Computed values

Task: estimate the DFT (r2SCAN) result for Al2RhLi in No. 225.
Answer: volume 13.4 Å³ per atom
When Al2RhLi (Fm-3m) is measured, the volume is 13.35 Å³/atom (diffraction).

Task: estimate the DFT (r2SCAN) result for Ni2Co13 in No. 2.
Answer: volume 10.9 Å³ per atom

Q: What does DFT (r2SCAN) give for CsCl-type ZnAg?
A: The volume is 15.5 Å³ per atom.
When it is measured, the volume is 15.72 Å³/atom (diffraction).

Q: What does DFT (r2SCAN) give for Nb5N6 in No. 193?
A: The volume is 11.1 Å³ per atom.
Experiment gives it a volume of 11.02 Å³/atom (diffraction).

Task: estimate the DFT (r2SCAN) result for ZrAg3F7 in No. 8.
Answer: volume 14.5 Å³ per atom

Q: What does DFT (r2SCAN) give for NiGaSn in Pnma?
A: The volume is 16.8 Å³ per atom.

Q: What does rev-vdW-DF2 give for NiAs-type TiSb in P63/mmc?
A: The volume is 21.8 Å³ per atom.
Measurements on it find a volume of 22.91 Å³/atom (diffraction).

Task: estimate the DFT (r2SCAN) result for NiGeP in No. 14.
Answer: volume 14.4 Å³ per atom

Q: What does DFT (r2SCAN) give for Y3Ge in Pnma (no spin)?
A: The volume is 28.5 Å³ per atom.

Task: estimate the DFT (r2SCAN) result for Zr2GeTe in No. 160.
Answer: volume 22.7 Å³ per atom

Q: What does DFT (r2SCAN) give for PrMn2Si2 in I4/mmm?
A: The volume is 18.1 Å³ per atom.
Experiment gives PrMn2Si2 (I4/mmm) a volume of 17.05 Å³/atom (diffraction).

Q: What does DFT (r2SCAN) give for Al4Fe3 in No. 139?
A: The volume is 12.7 Å³ per atom.